HISS gives CdGa4Sb4Se (R3m) a theoretical VBM–CBM gap of 1.14 eV.
Experimentally, unstrained HgTe (F-43m) has a band gap of 0 eV (a semimetal, at an unstated temperature). PBEsol+D3 predicts that HgTe (F-43m) (+2% uniaxial strain along [111]) has a theoretical VBM–CBM gap of 0.00 eV.
r²SCAN+rVV10 predicts that GeSc2STe3 (R3m) (-0.5% biaxial strain in the (0001) plane) has a theoretical VBM–CBM gap of 0.00 eV.
optB86b-vdW gives RuNiAgAl2 (I4mm) a theoretical VBM–CBM gap of 0.00 eV.
r²SCAN gives AuCu2PSe4 (I-42m) (remark: doubtful: the gap is so narrow that the bands may be crossed or inverted) a theoretical VBM–CBM gap of 0.08 eV.
r²SCAN predicts that RbKZnO2 (I4mm) has a theoretical VBM–CBM gap of 2.39 eV.
HSE03+SOC gives Ca2HfZrSbP3 (Pm) a theoretical VBM–CBM gap of 0.00 eV.
r²SCAN+SOC predicts that InGa5B2As8 (R3m) has a theoretical VBM–CBM gap of 0.00 eV.
PBEsol predicts that BaMn2Pb2 (Fmmm) has a theoretical VBM–CBM gap of 0.00 eV.
optB86b-vdW gives CdInAlSe3Te (P1) a theoretical VBM–CBM gap of 1.23 eV.
PBE0-1/3+SOC predicts that MgBe2SeS2 (Cc) (+1.2% uniaxial strain along [001]) has a theoretical VBM–CBM gap of 5.03 eV.
HSE06 predicts that Ni2AuSi (P4/mmm) (on the lattice of Ni2AuGa) has a theoretical VBM–CBM gap of 0.00 eV.